In experiments on InN (F-43m), the band gap is 0.61 eV (zincblende, direct).
Task: estimate the HSE03 result for InN in No. 216.
Answer: calculated smallest direct gap 0.222 eV

Task: estimate the DFT-r2SCAN result for SnGeS$_3$Se in No. 46 ((001) in-plane biaxial strain of -1.5%).
Answer: longest distance from Se to its first shell of neighbours 2.662 Å and strain normal to the (001) plane 0.747 %

Q: What does DFT-PBE give for K$_2$AuF$_4$ in No. 12 (P2/c symmetry prior to optimization)?
A: The density is 4.504 g/cm³, the mean distance to the nearest neighbour is 2.360 Å, the lattice constant a is 12.39 Å, the lattice constant b is 3.639 Å and the β of the conventional cell is 120.5 °.

When unstrained CoFe (Pm-3m) is measured, the volume is 11.66 Å³/atom (diffraction).
Q: What does MEAM (force field) give for CoFe in P-6m2 (+2% uniaxial strain along [0001])?
A: The volume is 11.5 Å³/atom.

Q: What does rev-vdW-DF2 give for TaPd$_3$ in No. 221?
A: The density of states within about 0.2 eV of the Fermi level is 1.655 states/eV per atom, the mean Fermi velocity is 2.050 10⁵ m/s, the shear modulus (Hill average) is 56.81 GPa, the Young's modulus (Hill average) is 156.9 GPa, the elastic constant C11 is 296.7 GPa and the elastic constant C12 is 180.0 GPa.

Q: What does PBE+D3(BJ) give for VS$_2$ in No. 160?
A: The net magnetic moment is 0.25 μB/atom.

Q: What does MACE-MPA-0 (machine-learned potential) give for AlTaC$_2$ in No. 123 (remark: without LO-TO splitting)?
A: The highest zone-center phonon frequency is 462 cm-1.

Task: estimate the SevenNet-l3i5 (machine-learned potential) result for ordered Sn$_{0.2}$Si$_{0.3}$Ge$_{0.5}$ in No. 119.
Answer: elastic constant C44 28.61 GPa, Poisson's ratio (Hill average) 0.324, Vickers hardness (empirical estimate) 3.992 GPa, longitudinal speed of sound in a polycrystal 4.689 km/s, transverse speed of sound in a polycrystal 2.391 km/s and elastic Debye temperature 274.3 K